DFT results

Calculations on PbPdF6 [R-3] with r2SCAN+rVV10 yield a density of 6.04 g/cm³, an energy above competing phases of 31 meV/atom and a cohesive energy of 3.54 eV/atom. With r2SCAN, we obtain for NaYRh6B4 [P6/mmm] a calculated band gap of 0.00 eV. Calculations on BiFeO3 [R-3] with r2SCAN+U yield a largest atomic moment of 4.01 μB, a magnetisation of 0.00 T and a lead of parallel spins over the best other order of -9 meV per magnetic atom. As measured, BiFeO3 (rhombohedral perovskite) has a saturation magnetisation of 0.00616 T (weak ferromagnetism of antiferromagnet, polycrystalline film on glass). As measured, BiFeO3 (rhombohedrally distorted perovskite, R3c) has an ordered moment of 4.11 μB (single crystal, for Fe). Calculations on ErMo2Al4C [I4/mmm] with r2SCAN yield an energy of formation of -0.18 eV/atom.